Simulation summary

- CrMgRbCsH₆ (P3m1), ferromagnetic (101̄1) planes stacked antiferromagnetically: r2SCAN largest spin moment on one atom 1.588 μB, energy relative to the ferromagnetic start -1.38 meV per Cr atom
- MnLi₂GeSe₄ (I4̄2m), two-up, one-down spin sequence: PBEsol+U largest spin moment on one atom 4.579 μB, energy relative to the parallel start -1.955 meV per Mn atom
- RhMnZrGe (F4̄3m), using the TiMnRhGe cell parameters: BEEF-vdW largest spin moment on one atom 0.000 μB, Poisson's ratio (Hill average) 0.325, longitudinal speed of sound in a polycrystal 6.633 km/s, transverse speed of sound in a polycrystal 3.374 km/s, elastic Debye temperature 473.2 K
- MnMgO₂ (P2₁/m): r2SCAN largest spin moment on one atom 4.463 μB
- IrBaK₂O₄ (I4̄m2), (001) in-plane biaxial strain of +2%, no out-of-plane cell relaxation: optB88-vdW largest spin moment on one atom 1.523 μB
- Ni₂LaS₄ (I4₁/a), in the ferromagnetic phase: TASK largest spin moment on one atom 0.370 μB
- AmO₂ (I4₁/amd): SCAN+rVV10 largest spin moment on one atom 5.401 μB
- C₈H₂₀AsLiO₄ (C2/c): mTASK largest spin moment on one atom 0.819 μB
- Rb2MnBr4 (Fmmm): HSE06 largest spin moment on one atom 4.513 μB
- OsCl₄ (Cmmm), under biaxial strain of +2% in the (001) plane: LDA largest spin moment on one atom 1.131 μB
- USb (Fm-3m): PBEsol largest spin moment on one atom 2.244 μB; vs measured: ordered moment 2.85 μB (for U)
- SnGd (Pm3̄m), using the LaSn cell parameters: PBEsol+SOC largest spin moment on one atom 6.736 μB, largest orbital moment on one atom, in size 0.164 μB
- VNiCo₄S₈ (R3m), (0001) in-plane biaxial strain of +3%, no out-of-plane cell relaxation: r²SCAN+rVV10 largest spin moment on one atom 2.240 μB
- CaFeTeO6 (P312), spins up-up-down: HSE06 largest spin moment on one atom 1.964 μB
- VTe (Cmcm), uniaxial [100] strain of +1.2%: WC largest spin moment on one atom 1.829 μB
- Rb2LiCrI6 (P-3m1), -1.5% biaxial strain in the (0001) plane: AM05 largest spin moment on one atom 2.985 μB
- MoPbF₆ (P312), uniaxial [0001] strain of +3%: r2SCAN largest spin moment on one atom 1.716 μB, energy relative to the unstrained cell 1.652 meV/atom, uniaxial stress, positive in tension 0.938 GPa
- AgRuF₆ (P3̄1c), at 10 GPa: B1WC largest spin moment on one atom 2.106 μB
- Cu₂EuBaSe₂F₂ (P4mm), (001) in-plane biaxial strain of +2%, no out-of-plane cell relaxation: r2SCAN largest spin moment on one atom 6.574 μB
- ReAg₂F₆ (P3̄m1): AM05 largest spin moment on one atom 2.312 μB
- layered CrLiO₂ (R3̄m), uniaxial strain ∥ [0001]: +1.6%, transverse dimensions constant: PBEsol (remark: not the ground state) largest spin moment on one atom 2.808 μB, energy relative to the unstrained cell 1.160 meV/atom, uniaxial stress, positive in tension 3.235 GPa; vs measured: unstrained CrLiO2 (R-3m): ordered moment 2.68 μB (for Cr, neutron diffraction)
- RhZnF₆ (P3): r2SCAN largest spin moment on one atom 0.901 μB, energy relative to the R-3 order 54.80 meV/atom
- MnSb₄Se₇ (C2/m), two-up, one-down spin sequence: PBEsol largest spin moment on one atom 4.077 μB
- VCrF₆ (R3̄), using the CrMoF₆ cell parameters: HSE06 largest spin moment on one atom 2.884 μB
- Mn₂Ge₄SeTe₅ (C2/m): HSE06 (remark: not the ground state) largest spin moment on one atom 4.471 μB
- Bi₂HoO₄Cl (P4/mmm): LDA+U+SOC largest spin moment on one atom 3.793 μB, largest orbital moment on one atom, in size 5.029 μB
- CrIrLu₂O₈ (Cmmm): HSE06 largest spin moment on one atom 1.321 μB
- Cu₃Co (P4/nmm): PBEsol (remark: doubtful) largest spin moment on one atom 1.480 μB
- VZrS2Se2 (P-3m1), at 3 GPa: rev-vdW-DF2 largest spin moment on one atom 0.947 μB
- CoUPbBaO₆ (P4/nmm): PBEsol largest spin moment on one atom 2.382 μB, shear modulus (Hill average) 52.94 GPa, Young's modulus (Hill average) 137.6 GPa, highest zone-centre vibration of the computed cell 679.5 cm⁻¹, Poisson's ratio (Hill average) 0.300, longitudinal speed of sound in a polycrystal 4.663 km/s
- CuTiO3 (Pnma): HSE06 largest spin moment on one atom 0.753 μB
- Ta₂FeBa₃O₉ (P3̄m1), under biaxial strain of +3% in the (0001) plane: r2SCAN (remark: doubtful: the cells may be in different spin or electronic states, so their differences needn't come from the stated change) largest spin moment on one atom 3.636 μB, energy relative to the unstrained cell 10.73 meV/atom, mean in-plane stress, positive in tension 7.020 GPa